Computed values

Q: What does r2SCAN+U give for Ba1 Fe2 O6 Sr2 (No. 139)?
A: The atomic volume is 14.6 A^3/atom.

Q: What does r²SCAN give for Ag1 Au4 Ta1 (No. 123)?
A: The atomic volume is 17.4 A^3/atom.

Task: estimate the r²SCAN result for ScAgZn6 (P-6m2).
Answer: atomic volume 15.6 A^3/atom

Q: What does r2SCAN+rVV10 give for Cs3 Ho2 Sc1 Te6 (No. 12)?
A: The atomic volume is 37.4 A^3/atom.

Task: estimate the r2SCAN+rVV10 result for As6 Ba3 Hf1 Th2 (No. 12).
Answer: atomic volume 29.9 A^3/atom

Q: What does r2SCAN+rVV10 give for In2USnSe4 (P2/m)?
A: The atomic volume is 28.9 A^3/atom.

Task: estimate the r²SCAN result for Nb1 Pd9 Zn2 (No. 123).
Answer: atomic volume 14.8 A^3/atom

Q: What does r2SCAN+rVV10 give for Br4 Cs3 Tl1 (No. 13)?
A: The atomic volume is 44.1 A^3/atom.

Q: What does r²SCAN give for Ir1 Pd2 Sc8 (No. 12)?
A: The atomic volume is 20.7 A^3/atom.

Task: estimate the r²SCAN result for pyrite-type RuO₂.
Answer: atomic volume 9.5 A^3/atom
In the lab, RuO2 (P42/mnm) shows a volume of 10.46 Å³/atom (diffraction).

Q: What does r²SCAN give for F6 La1 Rh1 (No. 148)?
A: The atomic volume is 15.5 A^3/atom.

Task: estimate the r2SCAN+rVV10 result for Cu2 K1 Rb3 Sb2 (No. 6).
Answer: atomic volume 34.3 A^3/atom